Compound & Space group & System & measured & Theory & Remark & Result \\
\hline
V2MoO8 & Cmm2 & - & a = 3.62, b = 19.4, c = 4.13 Å (diffraction, on the paper's own axes) & DFT (r2SCAN) & - & cell length a 3.641 Å; b-axis lattice constant 19.15 Å; density 3.745 g/cm^3; nearest-neighbor distance averaged over all atoms 1.719 Å \\
Hf2Co & I4/mcm & - & - & DFT (r2SCAN) & doubtful & cell length a 6.221 Å \\
Pb5S2Se3 & I4/mmm & - & - & DFT (r2SCAN) & - & cell length a 4.315 Å; lattice parameter c 30.47 Å; density 7.826 g/cm^3; nearest-neighbor distance averaged over all atoms 3.002 Å \\
Sc$_{3}$C$_{2}$ & P$\bar{3}$m1 & - & - & DFT (r2SCAN) & - & cell length a 3.366 Å; lattice parameter c 8.483 Å; density 3.170 g/cm^3; nearest-neighbor distance averaged over all atoms 2.242 Å \\
MgZnO$_{2}$ & P$\bar{4}$m2 & pressure: 3 GPa & - & DFT (r2SCAN) & - & cell length a 3.218 Å; lattice parameter c 4.468 Å; density 4.366 g/cm^3; nearest-neighbor distance averaged over all atoms 1.953 Å; min. Zn–1NN distance 1.970 Å; longest center-to-vertex distance in the Zn coordination polyhedron 1.970 Å \\
ZnWO$_{4}$ (zinc tungsten oxide) & C2/c & - & ZnWO4 (P2/c): density = 7.8 g/cm³ (experimental density) & rVV10 & - & cell length a 6.541 Å; b-axis lattice constant 12.69 Å; lattice parameter c 4.827 Å; density 6.995 g/cm^3; nearest-neighbor distance averaged over all atoms 1.867 Å; β (conventional cell) 132.1 degrees \\
RbLiHgF6 & P312 & - & - & DFT (r2SCAN) & - & cell length a 5.392 Å; lattice parameter c 6.174 Å; density 4.348 g/cm^3; nearest-neighbor distance averaged over all atoms 2.112 Å \\
KNi$_{2}$Se$_{2}$ & I4/mmm & pressure: 12 GPa & KNi2Se2 (I4/mmm) at ambient pressure: a = 3.909, c = 13.412 Å (300 K, diffraction) & DFT-PBEsol & - & cell length a 3.752 Å; lattice parameter c 11.54 Å; density 6.428 g/cm^3; nearest-neighbor distance averaged over all atoms 2.449 Å; min. Ni–1NN distance 2.291 Å; longest center-to-vertex distance in the Ni coordination polyhedron 2.291 Å \\